{"formula": "CdSnO3", "sg": "R32, rhombohedral", "case": "+1.5% uniaxial strain along [1-100]", "xc": "DFT-PBEsol", "lattice constant a [Å]": 5.632, "lattice constant c [Å]": 14.37, "density [g/cm³]": 7.127, "mean distance to the nearest neighbour [Å]": 2.113, "shortest distance from O to its first shell of neighbours [Å]": 2.064, "longest distance from O to its first shell of neighbours [Å]": 2.207, "measured": "unstrained CdSnO3 (perovskite type, Pnma): density 7.615 g/cm³ (X-ray cell volume)"}
{"formula": "lonsdaleite (C)", "case": "+2% biaxial strain in the (0001) plane", "xc": "DFT-PBEsol", "lattice constant a [Å]": 2.548, "lattice constant c [Å]": 4.158, "density [g/cm³]": 3.413, "mean distance to the nearest neighbour [Å]": 1.558, "shortest distance from C to its first shell of neighbours [Å]": 1.558, "longest distance from C to its first shell of neighbours [Å]": 1.560, "measured": "unstrained C (P63/mmc): a = 2.49, c = 4.144 Å (diffraction); unstrained C (phase not stated): density 2.25 g/cm³ (black form)"}